Within PBEsol, Ni2B (C2/m) is found to have a longitudinal sound velocity v_l (polycrystalline) of 6.955 km s⁻¹, a polycrystalline transverse sound velocity of 3.505 km s⁻¹ and a Debye temperature (elastic) of 569.3 K.
CdHgSTe (Cm, monoclinic) (+1.2% shear, axes [010] and [001]) was studied in HSE12, where its calculated minimum direct band gap equals 0.910 eV, its strain energy E_s equals 0.249 meV per atom and its τ_shear equals 0.221 GPa.
Mn₄S₃Te (Cm, monoclinic) was studied in PBEsol+DMFT (remark: not the ground state), where its largest lasting magnetic moment of any d shell in the paramagnetic regime equals 4.827 μB and its instantaneous d-shell moment (maximum over sites) equals 4.845 μB.
Mg₄Cu₄SnSb₃ (P4̄3m, cubic) was studied in PET-OMAD-S (machine-learned potential), where its polycrystalline transverse sound velocity equals 2.577 km s⁻¹ and its Debye temperature (elastic) equals 317.4 K.
Pt₃Pb (Pm3̄m, cubic) (cell parameters taken from Pt₃Al) was studied in HSE06, where its density of states within about 0.2 eV of the Fermi energy equals 0.188 states/eV per atom and its mean Fermi speed equals 4.469 10⁵ m/s.
Within AM05, MgZnO₂ (I4₁/amd, tetragonal) (-2.25% (001) biaxial strain, out-of-plane dimension fixed) is found to have a calculated minimum direct band gap of 3.454 eV. In experiments on MgZnO2 (alloy, P63mc), the band gap is 4.5 eV (film).
Within PBEsol, SrAuZn₂Sn (Imm2, orthorhombic) is found to have a longitudinal sound velocity v_l (polycrystalline) of 3.491 km s⁻¹, a polycrystalline transverse sound velocity of 1.782 km s⁻¹ and a Debye temperature (elastic) of 212.8 K.
SiSe₂ (P6₃mc, hexagonal) was studied in r2SCAN+rVV10 (remark: without LO-TO splitting), where its highest phonon wavenumber at q = 0 (without LO–TO splitting) equals 482 cm⁻¹. Experiment gives SiSe2 (bulk chain structure of edge-sharing tetrahedra, Ibam) a highest zone-centre phonon of 515 cm⁻¹ (Raman).
Nb2IrPt5 (I4/mmm) was studied in HSE06, where its longitudinal sound velocity v_l (polycrystalline) equals 4.891 km s⁻¹, its polycrystalline transverse sound velocity equals 2.452 km s⁻¹ and its Debye temperature (elastic) equals 329.5 K.
LuCoPO (P4/nmm, tetragonal) (biaxially strained by +0.75% in the (001) plane) was studied in PBEsol, where its calculated E_gap equals 0.00 eV.
IrGaAl₂ (Cmcm, orthorhombic) was studied in r2SCAN, where its volume per atom equals 15.2 Å3/atom.
Ca₂SF₂ (P3̄m1, trigonal) was studied in PET-OMat-S (machine-learned potential) (remark: without LO-TO splitting), where its highest phonon wavenumber at q = 0 (without LO–TO splitting) equals 318 cm⁻¹.
Al₃NPAs (P3m1, trigonal) (biaxially strained by +1% in the (112̄0) plane) was studied in r2SCAN, where its unit-cell parameter a equals 3.681 angstrom, its cell parameter along the c axis equals 9.169 angstrom, its crystal density equals 3.129 g cm⁻³, its ⟨d_NN⟩ equals 2.148 angstrom, its minimum first-shell distance around P equals 2.299 angstrom and its distance from phosphorus to the furthest atom in its first coordination sphere equals 2.361 angstrom.
Within vdW-DF2, LuCuOTe (P4/nmm) is found to have a formation energy from the elements of -1.86 eV per atom.
Within PET-OMat-S (machine-learned potential), Zn2Cu (P4/nmm) (-1.2% biaxial strain in the (001) plane) is found to have a wavenumber of the lowest-lying optical phonon at the Brillouin zone centre (negative if imaginary) of 62.00 cm⁻¹.
Within PBEsol, rock-salt ZnO (Fm3̄m, cubic) (+3.6% shear, axes [110] and [001]) is found to have a wavenumber of the lowest-lying optical phonon at the Brillouin zone centre (negative if imaginary) of 231.9 cm⁻¹.
Within HSE06, BaCdAsH (P4/nmm, tetragonal) is found to have a Debye temperature (elastic) of 239.5 K.
Within optB88-vdW, Cu₃Ge (Pm3̄m, cubic) is found to have a density of states within about 0.2 eV of the Fermi energy of 0.329 states/eV per atom and a mean Fermi speed of 9.753 10⁵ m/s.
Within rev-vdW-DF2, AgCu₅ (P4/mmm, tetragonal) (pressurized to 20 GPa) is found to have a density of states within about 0.2 eV of the Fermi energy of 0.279 states/eV per atom.
Sn₂PbO₆ (Cm, monoclinic) was studied in PBEsol, where its conduction-band effective mass equals 0.20 m_e.
Within r2SCAN+rVV10, YTlSSe (P6̄m2, hexagonal) is found to have a formation energy from the elements of -1.70 eV per atom.
Within rVV10, Nb₂O₂IBr₃ (P1, triclinic) is found to have a K_0 of 34 GPa.
BiInSb₂S₆ (Cm, monoclinic) (pressurized to 2 GPa) was studied in r2SCAN+D3(BJ), where its wavenumber of the lowest-lying optical phonon at the Brillouin zone centre (negative if imaginary) equals 54.25 cm⁻¹.
Cs₂Li₂Cd₂Se₃S (C2, monoclinic) was studied in r2SCAN+D3(BJ), where its formation energy from the elements equals -1.27 eV per atom.
Within MACE-MPA-0 (machine-learned potential), Sr4Ti3O10 (I4/mmm) (-1.6% biaxial strain in the (110) plane) is found to have a volume per atom of 12.7 Å3/atom.
Within HISS, Y₃Co₂Zn (P4/mmm, tetragonal) is found to have a calculated E_gap of 0.00 eV.
Within BLYP, Sr2HgP2 (I4/mmm) is found to have a volume per atom of 33.1 Å3/atom.
Within PBEsol, AlSc₂In (P4/mmm, tetragonal) is found to have a volume per atom of 20.3 Å3/atom.
NiPtGe (F4̄3m, cubic) was studied in PBEsol+SOC, where its density of states within about 0.2 eV of the Fermi energy equals 0.578 states/eV per atom.
Within PBEsol, Si₅C (P6̄m2, hexagonal) (uniaxial ε_[11̄00] = -3%, ε_⊥ = 0) is found to have a wavenumber of the lowest-lying optical phonon at the Brillouin zone centre (negative if imaginary) of 59.33 cm⁻¹.
InGa₂Al₂P₅ (I4̄m2, tetragonal) was studied in PET-OMat-S (machine-learned potential), where its wavenumber of the lowest-lying optical phonon at the Brillouin zone centre (negative if imaginary) equals 65.73 cm⁻¹, its lattice thermal conductivity at 300 K, averaged over x, y and z equals 28.37 W/m-K, its κ_L perpendicular to c at 300 K equals 34.56 W/m-K and its isotropic average of the lattice thermal conductivity tensor at 300 K in the absence of isotopic disorder equals 28.96 W/m-K.
CdHgS2 (Pmn21) was studied in r2SCAN, where its volume per atom equals 25.7 Å3/atom.